With r²SCAN, we obtain for tetragonal titanium oxide (Ti3O4) (space group I4/mmm, No. 139) a G-modulus of 121 GPa and an E-modulus of 310 GPa.
Calculations on Na3Au3As2 (space group R-3m) with r2SCAN+rVV10 yield a G-modulus of 13.8 GPa and an E-modulus of 37.3 GPa.
Calculations on GaAl7N8 (space group Cm) with r²SCAN yield a G-modulus of 129.9 GPa and an E-modulus of 323 GPa.
Calculations on tetragonal rubidium lithium sulfide (RbLiS) (space group P4/nmm, No. 129) with r2SCAN+rVV10 yield a G-modulus of 17 GPa and an E-modulus of 43 GPa.
Calculations on Mg5Te4S (space group Immm) with r²SCAN yield a G-modulus of 36 GPa and an E-modulus of 88 GPa.
With r2SCAN+U, we obtain for Ca3LaCr2Ti2O12 (space group Pm) a G-modulus of 99 GPa and an E-modulus of 253 GPa.
Calculations on Ba3ScB9O18 (space group P63/m) with r²SCAN yield a G-modulus of 35 GPa and an E-modulus of 88 GPa.
With r²SCAN, we obtain for tetragonal niobium sulfide (Nb5S4) (space group I4/m, No. 87) a G-modulus of 65 GPa and an E-modulus of 168 GPa.
Calculations on ceria (CeO2) (space group Fm-3m) with r²SCAN yield a G-modulus of 78 GPa and an E-modulus of 207 GPa. Experimentally, it has a shear modulus of 82.7 GPa (cubic fluorite, ceramic, ultrasonic shear sound speed and XRD density) and a Young's modulus of 249 GPa (fluorite, polycrystal, 298 K).
With r²SCAN, we obtain for orthorhombic CaTeO4 (space group Pbcn, No. 60) a G-modulus of 44 GPa and an E-modulus of 115 GPa.
With r²SCAN, we obtain for tetragonal rubidium aluminum hydride (Rb2AlH5) (space group P4/mmm, No. 123) a G-modulus of 16 GPa and an E-modulus of 37 GPa.
Calculations on VFeCoGe (space group F-43m) with r²SCAN yield a G-modulus of 94 GPa and an E-modulus of 246 GPa.
With r²SCAN, we obtain for hexagonal Ca3As2P (space group P-62m, No. 189) a G-modulus of 34 GPa and an E-modulus of 84 GPa.
Calculations on Fe2Si3 (space group P-3m1) with r²SCAN yield a G-modulus of 118 GPa and an E-modulus of 302 GPa.
Calculations on orthorhombic lithium strontium germanide (LiSrGe2) (space group Pnma, No. 62) with r²SCAN yield a G-modulus of 32 GPa and an E-modulus of 76 GPa.
Calculations on hexagonal titanium gallium oxide (Ti5Ga3O) (space group P6_3/mcm, No. 193) with r²SCAN yield a G-modulus of 96 GPa and an E-modulus of 236 GPa.
Calculations on Ba(BrO3)2 (space group C2/c) with r2SCAN+rVV10 yield a G-modulus of 19 GPa and an E-modulus of 45 GPa.
Calculations on A15 Mo3Ge (space group Pm-3n, No. 223) with r²SCAN yield a G-modulus of 127 GPa and an E-modulus of 327 GPa.
Calculations on ZrMnSi (space group Pnma) with r²SCAN yield a G-modulus of 99 GPa and an E-modulus of 236 GPa.
Calculations on orthorhombic Rb2SiAs2 (space group Ibam, No. 72) with r²SCAN yield a G-modulus of 10 GPa and an E-modulus of 27 GPa.
With r²SCAN, we obtain for tetragonal iron nickel boride (Fe2NiB) (space group I-4, No. 82) a G-modulus of 96 GPa and an E-modulus of 251 GPa.
Calculations on orthorhombic hafnium vanadium carbide (Hf2VC3) (space group Immm, No. 71) with r²SCAN yield a G-modulus of 193 GPa and an E-modulus of 463 GPa.
Calculations on rhombohedral rubidium potassium silver antimonide (RbK2Ag3Sb2) (space group R-3m, No. 166) with r2SCAN+rVV10 yield a G-modulus of 13 GPa and an E-modulus of 33 GPa.
Calculations on Mg3NiO4 (space group R-3m) with r2SCAN+U yield a G-modulus of 128 GPa and an E-modulus of 310 GPa.
With r²SCAN, we obtain for tetragonal GeO2 a G-modulus of 149 GPa and an E-modulus of 373 GPa. Measurements on GeO2 (P42/mnm) find a shear modulus of 150 GPa (tetragonal) and a Young's modulus of 378 GPa (tetragonal).
With r²SCAN, we obtain for cubic iron gallium silicide (Fe2GaSi) (space group Fm-3m, No. 225) a G-modulus of 117 GPa and an E-modulus of 264 GPa.
With r²SCAN, we obtain for MoSi2-type FeAl2 a G-modulus of 120 GPa and an E-modulus of 274 GPa.
Calculations on hexagonal barium platinum oxide (BaPtO3) (space group P6_3mc, No. 186) with r²SCAN yield a G-modulus of 28 GPa and an E-modulus of 74 GPa.
Calculations on monoclinic Ca-Rh-Cu compound Ca2RhCu3 (space group Cm, No. 8) with r²SCAN yield a G-modulus of 30 GPa and an E-modulus of 78 GPa.
Calculations on rock-salt CaS (space group Fm-3m) with r²SCAN yield a G-modulus of 43 GPa and an E-modulus of 105 GPa.
With r²SCAN, we obtain for cubic Co-Zn compound Co2Zn11 (space group I-43m, No. 217) a G-modulus of 56 GPa and an E-modulus of 145 GPa.
Calculations on rhombohedral rubidium scandium selenide (RbScSe2) (space group R-3m, No. 166) with r²SCAN yield a G-modulus of 27 GPa and an E-modulus of 68 GPa.